* tetragonal C1 Si9 in #82: MS1 calculated smallest direct gap 1.613 eV
* tetragonal Ga2 S1 Si1 in #122, uniaxial strain ε = +2% along [100]: r2SCAN+D4 (remark: without LO-TO splitting) highest zone-center phonon 413 cm⁻¹
* NbCu3 in P4/nmm, on the lattice of NbAu3: PET-OMat-S (machine-learned potential) (remark: without LO-TO splitting) highest zone-center phonon 163 cm⁻¹
* tetragonal Cu1 Hg1 Zr2 in #123: r²SCAN formation energy -0.14 eV per atom
* SnC2N2Se2 in P-1: HSE06+BSE binding energy of the lowest direct exciton 0.426 eV, energy of the lowest bright exciton 2.504 eV
* tetragonal Ge1 La1 Mn2 Si1 in #107: GGA-PBEsol magnetic moment 0.70 μB per atom
* trigonal Ba3 Hf1 O9 Sn1 Ti1 in #156: GGA-PBEsol volume 13.6 Å³ per atom
* hexagonal F (elemental fluorine) in #176, P = 1 GPa: rVV10 volume 14.3 Å³ per atom
* trigonal Cd1 In2 Ni9 in #164: HISS (remark: doubtful: the cell isn't fully relaxed) calculated band gap 0.00 eV
* Sc2NiZn in Amm2, on the lattice of Y2NiZn: GGA-PBEsol density of states within about 0.2 eV of the Fermi level 1.053 states/eV per atom, mean Fermi velocity 2.433 10⁵ m/s
* tetragonal CuAlBr4 (cuprous aluminum tetrabromide) in #82, in the CuAlCl4 lattice: HSE calculated smallest direct gap 4.321 eV; vs measured: unstrained CuAlBr4 (P-42c): optical gap 4.39 eV (powder, diffuse reflectance onset)
* orthorhombic C1 N1 Rb1 in #59: DFT-LDA calculated smallest direct gap 5.264 eV
* tetragonal Br4 Cs1 Ge1 Rb1 in #107, +1% (110) biaxial strain: r2SCAN+D3(BJ)-ATM calculated band gap 1.31 eV
* PtB in I4/mmm: HSE density of states within about 0.2 eV of the Fermi level 0.070 states/eV per atom
* rhombohedral Ga2 S1 Te1 in #160, P = 1 GPa: rev-vdW-DF2 volume 25.5 Å³ per atom
* orthorhombic Pb4 Se5 Sr1 in #71: DFT-LDA volume 28.0 Å³ per atom